First-principles data

Q: What does DFT (PBE) give for LiSr2InSb2 (space group #31) (+0.75% shear, axes [010] and [001])?
A: The average nearest-neighbour interatomic distance is 3.073 Å, the shortest Li–X distance (X in the first shell) is 2.830 Å and the longest center-to-vertex distance in the Li coordination polyhedron is 2.882 Å.

Q: What does PW91 give for PbSn (space group #221) (remark: doubtful: it includes the strain energy of another functional's geometry)?
A: The energy relative to the I-4m2 phase is -25.27 meV atom⁻¹.

Task: estimate the MACE-MPA-0 (machine-learned potential) result for ScCu2InO4 (space group #164) (biaxially strained by +2% in the (0001) plane).
Answer: lowest optical phonon frequency at Γ (imaginary shown as negative) 36.23 cm-1

Q: What does DFT (r2SCAN) give for a 2D form of MgCdCl4 (uniaxial strain εyy = +1%, y in-plane and ⊥ shortest lattice vector)?
A: The valence band maximum below the vacuum level is 8.24 eV.

Task: estimate the rSCAN result for Al3PAs2 (space group #36) (+1.5% axial strain in the [010] direction).
Answer: effective mass of electrons 0.32 m_0

Task: estimate the PBE+D3(BJ) result for TlSbO2 (space group P4mm) (-1.5% biaxial strain in the (001) plane).
Answer: lowest optical phonon frequency at Γ (imaginary shown as negative) 79.47 cm-1, relative permittivity εr (electronic contribution, averaged over directions) 7.270 and static refractive index n(0) averaged over directions 2.696

Q: What does DFT (PBEsol) give for L12 MnZn3 (space group Pm-3m) (spins ferromagnetic)?
A: The magnetic moment per atom is 0.65 μ_B/atom.

Q: What does DFT (PBEsol) give for α-GeTe (space group #160)?
A: The lowest optical phonon frequency at Γ (imaginary shown as negative) is 77.67 cm-1.

Q: What does GW (G0W0 from PBE) give for Ba2HfPbO6 (space group #123)?
A: The calculated electronic band gap is 1.10 eV.

Task: estimate the PET-OMAD-S (machine-learned potential) result for Pb2Hg3Zn3S8 (space group #156).
Answer: cell volume per atom 24.6 Å³/atom

Q: What does DFT (PBEsol) give for SnSi2O6 (space group #21)?
A: The cell volume per atom is 16.3 Å³/atom.

Task: estimate the DFT (LDA) result for Pb2NCl (space group R-3m).
Answer: cell volume per atom 20.9 Å³/atom

Q: What does DFT (r2SCAN) give for Zr5SiSn3 (space group P63/mcm)?
A: The DOS within ~0.4 eV of EF is 0.553 states/eV per atom.

Task: estimate the DFT (LDA) result for GaAl2Sb3 (space group #119).
Answer: elastic modulus C33 87.08 GPa and elastic modulus C44 41.32 GPa

Task: estimate the PET-OMat-S (machine-learned potential) result for MoCo2 (space group #227) (remark: without LO-TO splitting).
Answer: highest Γ-point phonon frequency 394 cm-1

Task: estimate the DFT (LDA) result for TaNb2ReS8 (space group #10) (remark: doubtful: it includes the strain energy of another functional's geometry).
Answer: formation enthalpy -1.02 eV per atom

Q: What does PET-OMat-S (machine-learned potential) give for Nb2WRuO8 (space group #35) (biaxially strained by -1% in the (001) plane)?
A: The cell volume per atom is 11.8 Å³/atom.

Experiment gives unstrained ZnS (phase not stated) a hole mass of 0.58 m_e.
Q: What does GLLB-SC give for 6H-ZnS (space group #186) (biaxially strained by -3% in the (0001) plane)?
A: The hole effective mass mh* harmonically averaged over directions is 0.478 m_0.

Task: estimate the DFT (LDA) result for NbWS3Se (space group #156) (remark: doubtful: it includes the strain energy of another functional's geometry).
Answer: formation enthalpy -1.07 eV per atom

Q: What does PBE+D3(BJ) give for BiSb3Te6 (space group #8) (biaxially strained by +2.4% in the (100) plane)?
A: The energy relative to the unstrained structure is 7.465 meV atom⁻¹ and the mean in-plane stress σ∥ (positive = tensile) is 1.516 GPa.

Q: What does DFT (LDA) give for Mn3Pt (space group #194) (+4.5% [1-100] uniaxial strain, lateral dimensions fixed)?
A: The DOS(EF) is 0.518 states/eV per atom and the uniaxial stress (tension positive) is 19.79 GPa.

Task: estimate the DFT (PBEsol) result for Zn5S2Se2Te (space group #119).
Answer: unit cell dimension a 3.984 Å, lattice parameter c 27.86 Å, calculated density 5.082 g/cm³, average nearest-neighbour interatomic distance 2.411 Å, shortest Se–X distance (X in the first shell) 2.441 Å and longest center-to-vertex distance in the Se coordination polyhedron 2.442 Å

Q: What does MACE-MPA-0 (machine-learned potential) give for HfZr2NbO8 (space group #25) (+1.6% [001] uniaxial strain, lateral dimensions fixed)?
A: The energy relative to the unstrained structure is 2.695 meV atom⁻¹ and the uniaxial stress (tension positive) is 4.559 GPa.

Q: What does LAK give for Nb3AsP2 (space group #8) (+2% (010) biaxial strain, out-of-plane dimension fixed) (remark: doubtful: the average over energy may be far from the value at the Fermi level itself, and can even change the other way)?
A: The DOS within ~0.4 eV of EF is 0.257 states/eV per atom.

When NiAl (Pm-3m) is measured, the shear modulus is 71.5 GPa (B2, 298 K), the Young's modulus is 188 GPa (B2, polycrystal, 298 K, stoichiometric), the C11 is 212 GPa and the C12 is 137 GPa.
Q: What does DFT (PBEsol) give for B2 NiAl (space group Pm-3m)?
A: The DOS within ~0.2 eV of EF is 0.411 states/eV per atom, the average Fermi velocity is 7.399 10⁵ m/s, the G_VRH is 79.04 GPa, the E_VRH is 205.8 GPa, the elastic modulus C11 is 223.8 GPa and the elastic modulus C12 is 147.3 GPa.

Task: estimate the SCAN result for a sheet of WMoS4 (-0.75% uniaxial strain along a shortest lattice vector).
Answer: valence band maximum below the vacuum level 6.08 eV

Q: What does DFT (r2SCAN) give for In2NAs (space group R3m) (-1% biaxial strain in the (0001) plane)?
A: The cell volume per atom is 21.2 Å³/atom.

Experimentally, ZrO2 (monoclinic, P21/c) has a highest zone-centre phonon of 753 cm⁻¹ (powder, Raman spectroscopy).
Q: What does rev-vdW-DF2 give for c-ZrO2 (remark: without LO-TO splitting)?
A: The highest Γ-point phonon frequency is 562 cm-1.

Q: What does PBE+U give for RbInMn2F10 (space group #51)?
A: The cell volume per atom is 14.2 Å³/atom.

Q: What does DFT (PBE) give for HfMoO5 (space group #31) (+2.4% [010] uniaxial strain, lateral dimensions fixed)?
A: The effective mass of electrons is 1.21 m_0.

Q: What does HSE06@PBE give for P4O3S3 (space group #5)?
A: The calculated lowest direct bandgap is 3.284 eV.

Q: What does GFN1-xTB (tight binding) give for Si2GeSn (space group P-4m2) (+1% biaxial strain in the (110) plane, other dimensions held)?
A: The lowest optical phonon frequency at Γ (imaginary shown as negative) is 46.45 cm-1.